How well do first-principles methods describe Cu2ZnSiS4 (Pmn21)?

### Direct gap
| source | value | notes |
|---|---|---|
| r²SCAN0 | 3.69 eV | calculated |
| mTASK, on the r²SCAN structure | 2.65 eV | calculated |
| r2SCAN | 1.79 eV | calculated |
| GLLB-SC | 2.97 eV | calculated |
| HSE06 | 2.67 eV | calculated |
| LDA | 1.31 eV | calculated |
| LDA+U | 1.67 eV | calculated |
| optB86b-vdW+U | 1.86 eV | calculated |
| PBE | 1.23 eV | calculated |
| PBE0 | 3.35 eV | calculated |
| GW (G0W0 from r²SCAN) | 2.28 eV | calculated |
| RPBE | 1.18 eV | calculated |
| PBEsol | 1.36 eV | calculated |
| r²SCAN+D3(BJ)-ATM | 1.79 eV | calculated |
| lab | 3.39 eV | smallest direct gap, wurtz-stannite, single crystal, E perpendicular to c, extrapolated to 0 K, piezoreflectance |

### Density
| source | value | notes |
|---|---|---|
| r²SCAN+rVV10 | 4.09 g/cm³ | calculated |
| r²SCANh | 4.03 g/cm³ | calculated |
| PBEsol | 4.119 g/cm³ | calculated |
| HSEsol | 4.09 g/cm³ | calculated |
| HSE06+D3 | 4.12 g/cm³ | calculated |
| HSE06 | 3.95 g/cm³ | calculated |
| PBE | 3.94 g/cm³ | calculated |
| r2SCAN | 4.04 g/cm³ | calculated |
| lab | 3.964 g/cm³ | orthorhombic, calculated from X-ray cell |
| lab | 3.94 g/cm³ | orthorhombic wurtz-stannite, observed |
| lab | 3.97 g/cm³ | orthorhombic wurtz-stannite, calculated from X-ray cell |
| lab | 3.968 g/cm³ | wurtz-stannite, 300 K, X-ray |

### Volume
| source | value | notes |
|---|---|---|
| PBEsol+D3 | 17.49 Å³/atom | calculated |
| PET-OMat-S (machine-learned potential) | 18.35 Å³/atom | calculated |
| RPBE | 19.07 Å³/atom | calculated |
| r2SCAN | 17.91 Å³/atom | calculated |
| MACE-MPA-0 (machine-learned potential) | 18.49 Å³/atom | calculated |
| B3LYP | 19.19 Å³/atom | calculated |
| optB88-vdW | 18.39 Å³/atom | calculated |
| LDA | 17.01 Å³/atom | calculated |
| HSEsol | 17.7 Å³/atom | calculated |
| PBEsol | 17.54 Å³/atom | calculated |
| HSE06 | 18.33 Å³/atom | calculated |
| OFR2 | 17.68 Å³/atom | calculated |
| PBE0 | 18.29 Å³/atom | calculated |
| PBE | 18.39 Å³/atom | calculated |
| lab | 18.26 Å³/atom | 296 K, diffraction |